A (100)-oriented surface of orthorhombic AsCrO4 (Pnma, orthorhombic) was studied in HSE06, as a correction to r2SCAN+rVV10 (remark: about 1.4 eV more on a face of like energy; a learned potential puts a cut that couldn't be used 0.24 J/m² lower), where its E_vac − E_VBM (HSE06) equals 7.16 eV and its hybrid-functional (HSE06) electron affinity at the most stable facet equals 2.86 eV.
rhombohedral Co13Nd2Ru4 (R3m, rhombohedral) was studied in DFT (r2SCAN), where its density equals 9.13 g cm⁻³, its energy relative to competing phases equals 105 meV atom⁻¹ and its total density of states (TDOS) at E_F equals 0.86 per eV per atom.
Within DFT (r2SCAN), Ti3MoIr2 (Cmmm) is found to have a magnetic moment per atom of 0.00 Bohr magnetons per atom.
cubic ordered Hg0.25Zn0.75Se (P-43m, cubic) was studied in DFT (r2SCAN), where its magnetic moment per atom equals 0.00 Bohr magnetons per atom.
orthorhombic ordered Sn0.5Ge0.5Se (Pmc2_1, orthorhombic) was studied in r2SCAN+rVV10, where its minimum anti-site pair energy equals -0.03 eV.
monoclinic Ag3Ca3F18La2Nb (Pm, monoclinic) was studied in DFT (r2SCAN), where its shear modulus G equals 29 GPa and its modulus of elasticity in tension equals 78 GPa.
orthorhombic Au2Bi2Ca3 (Cmmm, orthorhombic) was studied in DFT (r2SCAN), where its magnetic moment per atom equals 0.00 Bohr magnetons per atom.
Within DFT (r2SCAN), a (310)-oriented surface of G-phase Al12Mn is found to have a DFT-r2SCAN adsorption energy of atomic chlorine of -1.718 eV.
Tin-site tantalum in monoclinic As3Be2PSn2 (C2, monoclinic) was studied in the study of a defect in HSE06 (with r2SCAN's lattice and size correction), where its E_C − E_D (HSE06) equals 0.96 eV, its HSE06 defect acceptor level above the VBM equals 1.05 eV and its HSE06 ionization energy of the deepest defect level, measured from the nearer band edge equals 0.42 eV.
Within DFT (r2SCAN), the (101) surface of UNiGe (Pnma) (remark: on (101), next to U) is found to have a DFT-r2SCAN energy of side-by-side H2O dissociation products of -1.33 eV.
Within DFT (r2SCAN), hexagonal BaGeZn (P6_3/mmc, hexagonal) is found to have a magnetic moment per atom of 0.00 Bohr magnetons per atom.
Measurements on Al2GaN3 (alloy, P63mc) find a band gap of 4.87 eV (film, optical transmittance and reflectance). monoclinic Al2GaN3 (Cm, monoclinic) was studied in hybrid DFT (HSE06), where its computed lowest direct bandgap equals 4.68 eV.